Simulation summary

compound & symmetry & system & functional & remark & result & experiment \\
\hline
Pb$_7$SnS$_8$ & No. 123 & - & mBJ & - & theoretical smallest direct gap 0.577 eV & - \\
CaMg$_2$Bi$_2$ & No. 164 & ε$_{biax}$ = -0.75% in the (0001) plane & DFT-r2SCAN & - & lattice constant a 4.712 Å; lattice constant c 7.736 Å; density 5.656 g/cm³; mean distance to the nearest neighbour 2.981 Å; shortest distance from Bi to its first shell of neighbours 2.900 Å; longest distance from Bi to its first shell of neighbours 3.307 Å & unstrained CaMg2Bi2 (Al2CaSi2 type, P-3m1): density = 5.8 g/cm³ (direct density measurement); unstrained CaMg2Bi2 (trigonal CaAl2Si2-type, P-3m1): a = 4.724 Å (300 K, powder XRD) \\
K$_3$Na$_6$As$_2$P & No. 71 & - & DFT-HSE06 & - & theoretical smallest direct gap 1.342 eV & - \\
Cd2SnO4 & C2/m & - & optB88-vdW & doubtful: it includes the strain energy of another functional's geometry & energy relative to the Pbam structure 76.86 meV/atom & - \\
KAgF$_2$ & No. 194 & - & BLYP & - & theoretical smallest direct gap 2.128 eV & - \\
B2 PtAl & No. 221 & - & vdW-DF3-opt2 & - & density of states within about 0.4 eV of the Fermi level 0.334 states/eV per atom & - \\
Nb3AsP2 & Fdd2 & - & DFT-PBEsol & - & shear modulus (Hill average) 110.5 GPa; Young's modulus (Hill average) 278.5 GPa; Poisson's ratio (Hill average) 0.261; longitudinal speed of sound in a polycrystal 6.904 km/s; transverse speed of sound in a polycrystal 3.929 km/s; elastic Debye temperature 515.2 K & - \\
LiHg$_2$BSe$_4$ & No. 82 & - & PET-MAD-S 1.6 (machine-learned potential) & - & volume 23.1 Å³/atom & - \\
NiWTe & No. 156 & - & rVV10 & doubtful & transverse speed of sound in a polycrystal 1.442 km/s; elastic Debye temperature 184.6 K & - \\
W$_3$Ta & No. 223 & - & DFT-PBEsol & - & bulk modulus 286 GPa & - \\
Bi$_2$O$_2$Se & No. 139 & ε$_{biax}$ = +1.5% in the (110) plane & DFT-HSE06 & - & volume 18.8 Å³/atom & unstrained Bi2O2Se (I4/mmm): volume = 18.49 Å³/atom (diffraction) \\
Zr$_3$CuAu$_2$Ga$_3$Sn$_3$ & No. 2 & (010) biaxial strain, ε$_∥$ = -3%, ε$_⊥$ = 0 & DFT-PBEsol & - & lowest optical phonon at the zone centre (negative if imaginary) 44.88 cm⁻¹ & - \\
2H-SiC & P63mc & +1.6% biaxial strain in the (11-20) plane & WC & - & volume 10.8 Å³/atom & unstrained SiC (P63mc): volume = 10.34 Å³/atom (diffraction) \\
HfTaNb$_2$N$_4$ & No. 99 & - & OFR2 & - & energy of formation -1.38 eV/atom & - \\
TaNbPt$_2$S$_6$Se$_2$ & No. 8 & ε$_{biax}$ = -3% in the (001) plane & rVV10 & without LO-TO splitting & top optical phonon 387 cm-1 & - \\
CaIrO3-type MgSiO$_3$ & - & +2.25% [010]/[100] shear strain & DFT-r2SCAN & - & lowest optical phonon at the zone centre (negative if imaginary) 204.3 cm⁻¹ & - \\
VS$_2$ & No. 186 & - & HSEsol & - & net moment 0.33 μB/atom & - \\
HfTa$_4$ & No. 12 & - & DFT-HSE06 & - & lowest optical phonon at the zone centre (negative if imaginary) -33.81 cm⁻¹ & - \\
RbKF$_2$ & No. 225 & - & revPBE0 & - & theoretical smallest direct gap 8.887 eV & - \\
BeHg$_3$Se$_2$Te$_2$ & No. 35 & - & revPBE0 & - & theoretical band gap 1.49 eV & - \\
Ti$_3$Cu$_4$ & No. 139 & - & BLYP & - & net moment 0.05 μB/atom & - \\
Cs4Au2PAs & Amm2 & - & MS1 & - & mean electron mass 0.47 m_e & - \\
AgSbO3 & C2/m & - & PET-OMAD-S (machine-learned potential) & without LO-TO splitting & top optical phonon 620 cm-1 & - \\
Mg$_2$TiSe$_4$ & No. 227 & pressurized to 1.5 GPa & PET-OMAD-S (machine-learned potential) & - & lowest optical phonon at the zone centre (negative if imaginary) 58.24 cm⁻¹ & - \\
NaYO$_2$ & No. 141 & - & LAK & - & volume 13.8 Å³/atom & NaYO2 (C2/c): volume = 13.62 Å³/atom (diffraction) \\
Cs2Cd2SnTe4 & C2/m & - & DFT-HSE06 & - & theoretical band gap 1.49 eV & - \\
TiSe & No. 194 & +0.5% strain applied along the [0001] axis & DFT-HSE06 & without LO-TO splitting & top optical phonon 276 cm-1 & - \\
NbTa$_2$Mo & No. 216 & - & HISS & - & volume 17.2 Å³/atom & - \\
rock-salt ZrC & No. 225 & (110) biaxial strain, ε$_∥$ = +3%, ε$_⊥$ = 0 & DFT-HSE06 & - & density of states within about 0.2 eV of the Fermi level 0.106 states/eV per atom; energy relative to the unstrained cell 40.45 meV/atom; mean in-plane stress, positive in tension 15.67 GPa & - \\
CaPdO$_3$ & No. 182 & - & DFT-PBEsol & - & energy of formation -1.55 eV/atom & - \\
ZrTa$_2$C & No. 194 & - & DFT-PBEsol & - & energy of formation -0.36 eV/atom & - \\
Ti$_2$PtCuAl$_2$ & No. 187 & - & TM & - & theoretical band gap 0.00 eV & - \\